{"formula": "Ga1 Li2 Pt1", "sg": "F-43m, no. 216", "xc": "r²SCAN", "number of 5d electrons per platinum atom in filled states": 9.2, "mean energy of the filled platinum 5d states measured from the Fermi level [eV]": -3.42, "number of 4s electrons per gallium atom in filled states": 1.3, "mean energy of the filled gallium 4s states measured from the Fermi level [eV]": -6.83, "number of 4p electrons per gallium atom in filled states": 2.6, "mean energy of the filled gallium 4p states measured from the Fermi level [eV]": -3.04}
{"formula": "As3 Au1 Pt4 Sr2", "sg": "P-4m2, no. 115", "xc": "r²SCAN", "reflectance dip wavelength [nm]": 670, "reflectivity at the dip [%]": 45}
{"formula": "SrRhIrSn2", "sg": "P4/nmm", "xc": "r²SCAN", "electric field gradient Vzz at Sr [×10²¹ V/m²]": 1.14, "(Vxx − Vyy)/Vzz at the Sr site": 0.00, "Sr quadrupolar coupling magnitude [MHz]": 8.40, "highest zero-field quadrupole resonance frequency of the Sr nuclei [MHz]": 1.40, "electric field gradient Vzz at Rh [×10²¹ V/m²]": -3.31, "(Vxx − Vyy)/Vzz at the Rh site": 0.00}
{"formula": "N6 W2 Y3", "sg": "I4/mmm, no. 139", "xc": "r²SCAN", "Y-4d N(EF) per eV per Y atom": 0.16, "W-5d N(EF) per eV per W atom": 0.59, "N-2p N(EF) per eV per N atom": 0.099}
{"formula": "C1 N2 O2 Pu2", "sg": "P-3m1, no. 164", "xc": "r²SCAN", "net magnetic moment μ [Bohr magnetons per atom]": 0.00}
{"formula": "K2ReBr2Cl4", "sg": "C2/m", "xc": "r2SCAN+rVV10", "electric field gradient Vzz at K [×10²¹ V/m²]": 0.25, "(Vxx − Vyy)/Vzz at the K site": 0.31, "K quadrupolar coupling magnitude [MHz]": 0.362, "highest zero-field quadrupole resonance frequency of the K nuclei [MHz]": 0.184, "electric field gradient Vzz at Re [×10²¹ V/m²]": 7.61, "(Vxx − Vyy)/Vzz at the Re site": 0.04}
{"formula": "Cu4 Mn1 Pd4", "sg": "I4/mmm, no. 139", "xc": "r²SCAN", "fractional change in magnetic moment per fractional change in volume": 0.25, "B [GPa]": 162}
{"formula": "Bi1 S7 Sn4", "sg": "Cm, no. 8", "xc": "r2SCAN+rVV10", "number of 6s electrons per bismuth atom in filled states": 1.9, "mean energy of the filled bismuth 6s states measured from the Fermi level [eV]": -11.08, "number of 6p electrons per bismuth atom in filled states": 2.2, "number of 5s electrons per tin atom in filled states": 1.6, "mean energy of the filled tin 5s states measured from the Fermi level [eV]": -6.65, "number of 5p electrons per tin atom in filled states": 1.8}
{"formula": "C2H16N4O18P2U2", "sg": "P-1, no. 2", "xc": "r2SCAN+rVV10", "number of 5f electrons per uranium atom in filled states": 2.6, "U 5f-band center vs. VBM (occupied states) [eV]": -1.36, "number of 2p electrons per carbon atom in filled states": 2.9, "C 2p-band center vs. VBM (occupied states) [eV]": -4.26, "number of 3p electrons per phosphorus atom in filled states": 1.4, "P 3p-band center vs. VBM (occupied states) [eV]": -4.98}
{"formula": "Ag3 La1 Mg2", "sg": "P4/mmm, no. 123", "xc": "r²SCAN", "average net Bader charge per La atom [e]": 1.09, "average net Bader charge per Mg atom [e]": 1.54, "average net Bader charge per Ag atom [e]": -1.39}
{"formula": "Li1 Mo2 Np1 O8", "sg": "C2, no. 5", "xc": "r2SCAN+U", "mean atoms-in-molecules (AIM) basin volume for Li [Å3]": 4.0, "mean atoms-in-molecules (AIM) basin volume for Np [Å3]": 17.6, "mean atoms-in-molecules (AIM) basin volume for Mo [Å3]": 9.7, "mean atoms-in-molecules (AIM) basin volume for O [Å3]": 14.7}
{"formula": "K4NaCe3O8", "sg": "R-3m", "xc": "r2SCAN+U", "Js [T]": 0.043, "spin polarization P at the Fermi energy [%]": 100}
{"formula": "calcium metavanadate", "sg": "C2/m, no. 12", "xc": "r²SCAN", "V quadrupolar coupling magnitude [MHz]": 3.47, "highest zero-field quadrupole resonance frequency of the V nuclei [MHz]": 0.738}
{"formula": "double perovskite Ca2CrSbO6", "xc": "r2SCAN+U", "net magnetic moment μ [Bohr magnetons per atom]": 0.30, "experiment": "saturation moment per atom 0.235 μB (polycrystal, 2 K, magnetization)"}
{"formula": "Bi2 Ge1 S4", "sg": "Pnma, no. 62", "xc": "r2SCAN shifted to the HSE06 gap + spin-orbit coupling", "computed absorption onset relative to the band gap [eV]": 0.17, "direct absorption onset at α = 10 μm⁻¹ [eV]": 1.68, "optical absorption coefficient for vertical transitions at a wavelength of 589 nm [per μm]": 22, "ideal solar conversion efficiency of a 0.5 micron thick PV cell without phonon-assisted absorption [%]": 27.2}
{"formula": "In1 Sn1 Zr6", "sg": "P-6m2, no. 187", "xc": "r²SCAN", "average net Bader charge per Zr atom [e]": 0.49, "average net Bader charge per In atom [e]": -1.32, "average net Bader charge per Sn atom [e]": -1.62}